{"formula": "cubic LaAlO3", "case": "+4.5% biaxial strain in (111), no Poisson relaxation", "xc": "HSE06", "theoretical VBM–CBM gap [eV]": 4.52, "experiment": "unstrained LaAlO3 (R-3c): band gap = 5.6 eV (single crystal, optical measurement)"}